Computed values

In experiments on FeTe2 (Pnnm), the band gap is 0.92 eV (thermal gap). Within BEEF-vdW, marcasite FeTe2 [Pnnm] is found to have a calculated electronic band gap of 0.10 eV.
Measurements on NbPt3 (P21/m) find a volume of 15.35 Å³/atom (diffraction). Within r²SCANh, β-NbPt3 is found to have an average volume per atom of 15.5 Å^3/atom.
When RbBO2 (R-3c) is measured, the volume is 16.12 Å³/atom (293 K, diffraction). rhombohedral RbBO2 (rubidium metaborate) [R-3c, #167] was studied in MACE-MPA-0 (a learned potential that was trained on PBE), at its own relaxed structure and not DFT's, where its average volume per atom equals 17.3 Å^3/atom.
Measurements on BeTe (F-43m) find a C11 of 89 GPa (film, Raman frequencies of folded acoustic phonons). zinc-blende beryllium telluride was studied in optB86b-vdW, where its aggregate shear modulus equals 40.2 GPa, its Young's modulus (isotropic average) equals 98.0 GPa, its Poisson's ratio of a randomly oriented polycrystal equals 0.218, its C11 equals 97.0 GPa, its C12 equals 38.5 GPa and its C13 equals 38.5 GPa.
As measured, O21Se6Sr4V2 (Fdd2) has a band gap of 2.66 eV (powder, UV-vis diffuse reflectance). Within PBE+U, orthorhombic O21Se6Sr4V2 [Fdd2, #43] is found to have a calculated electronic band gap of 2.81 eV.
1T-ferrous iodide was studied in PBE0, where its calculated electronic band gap equals 3.67 eV.
Measurements on TaC (Fm-3m) find a C44 of 153 GPa (B1, single crystal, ultrasonics). Within AM05, rock-salt tantalum monocarbide [Fm-3m, #225] is found to have a C33 of 793 GPa, a C44 of 184 GPa and a C66 of 184 GPa.
orthorhombic KNb3O8 (potassium triniobate) [Cmcm, #63] was studied in PBE0 (remark: the highest of several in any direction), where its LO phonon frequency at Γ equals 1031 cm-1.
When NiTiO3 (R-3) is measured, the volume is 10.11 Å³/atom (diffraction). ilmenite NiTiO3 [R-3] was studied in DFT (PBE), where its average volume per atom equals 10.2 Å^3/atom.
Experiment gives SrHfO3 (Pnma) a band gap of 6.1 eV (film, spectroscopic ellipsometry). orthorhombic strontium hafnium oxide [Pnma, #62] (based on the r2SCAN crystal structure) was studied in G0W0 from r²SCAN, where its calculated smallest direct band-gap energy E_g,dir equals 6.58 eV.
Experiment gives Al3H6KO14S2 (R-3m) a = 6.982, c = 17.32 Å (alunite). Within DFT (r2SCAN), alunite (Al3H6KO14S2) is found to have a unit cell dimension a of 6.988 angstrom and a length of lattice vector c of 17.221 angstrom.
Experiment gives InKO6Te2 (Pnma) a = 13.304, b = 5.834, c = 8.251 Å (298 K, diffraction, on the paper's own axes). Within DFT (r2SCAN), orthorhombic InKO6Te2 [Pnma, #62] is found to have a unit cell dimension a of 13.392 angstrom, a cell length b of 5.844 angstrom and a length of lattice vector c of 8.327 angstrom.
cubic perovskite rubidium cobalt trifluoride was studied in B3LYP, where its heat of formation equals -2.76 eV/atom.
Measurements on BaMoO4 (I41/a) find a bulk modulus of 56 GPa (scheelite, high-pressure synchrotron powder X-ray diffraction). Within PBE+U, scheelite-type BaMoO4 [I41/a] is found to have an incompressibility of 55 GPa.
Experiment gives Si (Fd-3m) a volume of 20.02 Å³/atom (diffraction). Within r²SCAN+D3, diamond cubic elemental silicon [Fd-3m, #227] is found to have an average volume per atom of 19.9 Å^3/atom.
In experiments on LuPO4 (I41/amd), the bulk modulus is 184 GPa (powder, high-pressure X-ray diffraction). xenotime-type lutetium orthophosphate was studied in PBE0, where its incompressibility equals 154 GPa.